Simulation summary

Within PET-OMat-S (machine-learned potential), TiW$_{4}$ (C2/m) (-2.25% uniaxial strain along [010]) is found to have an atomic volume of 16 Å3/atom. Within PET-OMat-S (machine-learned potential), CdGeBi$_{4}$P$_{2}$ (P$\bar{6}$m2) (at 3 GPa) is found to have an atomic volume of 26 Å3/atom. Within PBEsol, HfPtNi$_{2}$Si$_{4}$ (Pm) is found to have an atomic volume of 14 Å3/atom. Within SevenNet-0+D3(BJ) (machine-learned potential), lithium metaarsenite (LiAsO$_{2}$) (P3m1) is found to have an atomic volume of 13 Å3/atom. Within optB86b-vdW, cubic LAO (+2% biaxial strain in the (001) plane) is found to have an atomic volume of 11 Å3/atom. Experiment gives unstrained LaAlO3 (Pm-3m) a volume of 11.11 Å³/atom (diffraction). Within LDA, barium sulfite (BaSO$_{3}$) (P2$_{1}$/m) is found to have an atomic volume of 15 Å3/atom. Pb$_{3}$HfTi$_{2}$O$_{9}$ (Cmmm) was studied in r2SCAN, where its atomic volume equals 13 Å3/atom. Mo2WO9 (P-3m1) was studied in PBE+U, where its atomic volume equals 14 Å3/atom.